1. Y2AlSi2 in Immm, #71: PET-OMAD-S (machine-learned potential) ΔHf -0.8 eV atom⁻¹
2. SnSiGe2 in P-4m2, neutral Sn-on-Ge antisite, 32-atom cell, from the pure elements: r2SCAN+rVV10 E_f 0.3 eV
3. ordered Zn0.5Cd0.5O, (110) thin film, ~9 Å slab cut parallel to {100} of the cubic parent structure, with Ca occupying the outermost Cd sites: HSE03 computed VBM–CBM gap 1.4 eV
4. zinc-blende Si0.5Ge0.5(110) slab in F-43m, #216, 6.0 Å film with H-terminated surfaces: HSE06@PBE electron affinity 2.9 eV
5. PdAl2(111) slab in Fm-3m, #225, slab thickness = 6.9 Å: AM05 density of electronic states g(E) within roughly 0.2 eV on either side of the Fermi level 0.447 states/eV per atom
6. ZrTaN2(10-10) slab in P-3m1, #164, slab thickness = 10.4 Å: DFT (PBEsol) average nearest-neighbor distance 2.170 angstrom, slab thickness between the outermost nuclei 8.998 angstrom, closest atom–atom distance 2.088 angstrom
7. TiNbB2 in Amm2, #38, Mg_Ti center, 1 out of 7: DFT (PBEsol) (remark: doubtful: it relaxed to a cell whose proportions differ from the given one's by over 8%) density of electronic states g(E) within roughly 0.4 eV on either side of the Fermi level 0.404 states/eV per atom
8. ZrPtGe2 in Pmn21, #31: DFT (PBEsol) ΔHf -0.6 eV atom⁻¹
9. ordered Mg0.8Zn0.2O in I4/m, #87, In_Zn center, 1 out of 4: DFT (PBE) lattice parameter along the a axis 6.837 angstrom, unit-cell parameter c 4.305 angstrom, ⟨d⟩ from the doped site to its 6 NNs 2.247 angstrom, per-atom volume change ΔV/V0 3.415 %
10. L11 CoPt(11-20) slab, slab thickness = 9.3 Å: DFT (PBEsol) surface energy 2.4 J/m^2
11. TiSnO4(010) slab in Cmmm, #65, slab thickness = 10.0 Å: DFT (LDA) electron affinity 5.9 eV
12. TiWC in P3m1, #156, W_i^× center, 27 atoms/cell: DFT (PBE) density of electronic states g(E) within roughly 0.4 eV on either side of the Fermi level 0.387 states/eV per atom
13. Mn2CoPd(110) slab in P4/mmm, #123, slab thickness = 8.3 Å: PET-OMat-S (machine-learned potential) surface energy 1.8 J/m^2
14. anti-CdCl2-type Cs2O(11-20) slab in R-3m, #166, slab thickness = 8.3 Å: DFT (r2SCAN) electron affinity 1.0 eV; vs expt.: Cs2O (R-3m): electron affinity = 0.6 eV
15. face-centered cubic Tc(001) slab, slab thickness = 3.9 Å: DFT (PBE) density of electronic states g(E) within roughly 0.2 eV on either side of the Fermi level 1.283 states/eV per atom
16. ordered Sr0.5Ca0.5CdBr4, two-dimensional (2D) nanosheet: hybrid DFT (HSE06) electron affinity 3.8 eV
17. HfZrCN in R3m, neutral C vacancy, 28-atom cell: DFT (r2SCAN) density of electronic states g(E) within roughly 0.4 eV on either side of the Fermi level 0.254 states/eV per atom
18. ordered AlP0.2As0.6Sb0.2(010) slab in Cm, #8, slab thickness = 8.1 Å: PET-OMAD-S (machine-learned potential) surface energy 0.7 J/m^2
19. 2H Cu3Al martensite(001) slab, slab thickness = 9.0 Å: PBE+D4 work function 4.5 eV
20. LuInO3 in C2/m, #12: DFT (PBE) lattice parameter along the a axis 12.15 angstrom, cell length b 3.339 angstrom, unit-cell parameter c 7.131 angstrom, calculated density 8.069 g/cm3, average nearest-neighbor distance 2.132 angstrom, β (conventional cell) 106.1 °; vs expt.: LuInO3 (P63cm): density = 8.3 g/cm³
21. LaAu in Cmcm, under -0.5% of biaxial strain in the (001) plane: DFT (PBEsol) lattice parameter along the a axis 3.912 angstrom, cell length b 11.31 angstrom, unit-cell parameter c 4.787 angstrom; vs expt.: LaAu (Cmcm): a = 3.95, b = 11.2, c = 4.78 Å (on the paper's own axes)
22. Ti3Cr2N5(100) slab in C2/m, #12, slab thickness = 16.7 Å: DFT (PBEsol) density of electronic states g(E) within roughly 0.2 eV on either side of the Fermi level 0.329 states/eV per atom, near-EF spin polarization -19.92 %, largest local spin magnetic moment μ_spin 1.928 μ_B
23. rhombohedral GeSe in R3m, (11-20) surface, 15.7 Å film: DFT (LDA) (remark: doubtful: it includes the strain energy of another functional's geometry) surface energy 0.5 J/m^2
24. Sn5PbCd2Se2Te6 in Fmmm, #69: optB88-vdW (remark: doubtful: it includes the strain energy of another functional's geometry) ΔHf -0.3 eV atom⁻¹
25. RuNiAl2 in P4/mmm, #123: DFT (r2SCAN) density of electronic states g(E) within roughly 0.2 eV on either side of the Fermi level 0.325 states/eV per atom, mean Fermi velocity ⟨vF⟩ 5.579 10⁵ m/s
26. ordered AlAs0.5Sb0.5 in P-4m2, #115, Va_Al^× center, 32 atoms/cell: DFT (PBEsol) average displacement of first-nearest-neighbor atoms away from the defect site -0.308 angstrom, largest displacement of a host atom 0.518 angstrom
27. Sc2InN3, (001) film, about 10 Å thick ({110} on the underlying cubic axes), with Al for the outermost Sc: hybrid DFT (HSE06) computed lowest direct bandgap 0.983 eV
28. PbGe(110) slab in F-43m, #216, slab thickness = 4.5 Å: DFT (PBE) average nearest-neighbor distance 2.763 angstrom, slab thickness between the outermost nuclei 2.938 angstrom, closest atom–atom distance 2.763 angstrom
29. CoFe(001) slab in P2/c, #13, slab thickness = 3.4 Å: DFT (r2SCAN) (remark: doubtful: it includes the strain energy of another functional's geometry) surface energy 2.7 J/m^2
30. PbZnO2 in P4/nmm, #129, Al_Zn center, +2% biaxial strain in the (001) plane (indexed on the ordered cell), 25% Al doping: DFT (PBEsol) lattice parameter along the a axis 4.060 angstrom, unit-cell parameter c 8.845 angstrom, ⟨d⟩ from the doped site to its 4 NNs 1.891 angstrom, per-atom volume change ΔV/V0 1.222 %
31. parkerite-type Rh3Bi2S2, Sn_Bi center (site 1 of 2), dopant: Sn, 12.5%: DFT (PBEsol) density of electronic states g(E) within roughly 0.4 eV on either side of the Fermi level 0.496 states/eV per atom
32. rock-salt BaTe(110) slab, slab thickness = 17.5 Å: HSE06@PBE electron affinity 2.4 eV; vs expt.: BaTe (cubic, Fm-3m): electron affinity = 1.43 eV (298 K)